compound, space group, system, measured, method, remark, result
Ta10AgAu, C2/m, -, -, PBEsol, -, density of states within about 0.4 eV of the Fermi level 0.940 states/eV per atom; shear modulus (Hill average) 63.98 GPa; Young's modulus (Hill average) 174.0 GPa; highest zone-centre vibration of the computed cell 184.4 cm⁻¹; energy of mixing from Ta5Au and Ta5Ag in the Cmmm structure -1.759 meV/atom; Poisson's ratio (Hill average) 0.360
monoclinic Nb2O5, C2/m, uniaxial strain ε = +2% along [001], unstrained Nb2O5 (amorphous): static permittivity 40, PBEsol, -, static dielectric constant 29.0
calcite (CaCO3), -, pressurized to 8 GPa, "CaCO3 (R-3c) at ambient pressure: volume 12.23 Å³/atom (298 K, diffraction)", LDA, -, volume 10.7 Å³ per atom
hexagonal Rh2Ge, P-62m, -, -, PET-OMAD-S (machine-learned potential), without LO-TO splitting, highest zone-center phonon 293 cm⁻¹
rhombohedral ZnGePAs, R3m, -, -, LDA, -, density of states within about 0.2 eV of the Fermi level 0.078 states/eV per atom
wolframite-type ScTaO4, -, uniaxial strain ε = -1% along [010], -, LDA, -, calculated smallest direct gap 4.100 eV
HfZrS2Se2, Cm, +2% uniaxial strain along [010], -, rev-vdW-DF2, -, "energy relative to the unstrained cell 3.275 meV/atom; uniaxial stress, positive in tension 2.259 GPa"
cubic Rb2PdH6, Fm-3m, uniaxial strain ε = -0.8% along [110], -, LDA, -, calculated smallest direct gap 3.174 eV